We ran PET-OMat-S (machine-learned potential) on B2 YCu and found that its shear modulus (Hill average) is 33.60 GPa, its Young's modulus (Hill average) is 86.85 GPa, its elastic constant C11 is 110.9 GPa, its elastic constant C12 is 49.16 GPa, its elastic constant C44 is 35.55 GPa and its Poisson's ratio (Hill average) is 0.292. In experiments on YCu (Pm-3m), the C11 is 116 GPa, the C12 is 48.4 GPa (300 K, experiment quoted from Morris et al. 2004), the C44 is 32.3 GPa (300 K, experiment quoted from Morris et al. 2004) and the Poisson's ratio is 0.3 (from measured elastic constants).

We ran r²SCAN on LaBiAl2O6 in R32, No. 155 and found that its hole mass (harmonic mean over directions) is 1.820 m_e.

When Ca2GeO4 in P2_1/c, No. 14 is calculated with PBE+D3(BJ), the energy of formation is -2.58 eV/atom.

When CoVSi4 in R-3m is calculated with PET-OMat-S (machine-learned potential), the energy of formation is -0.28 eV/atom.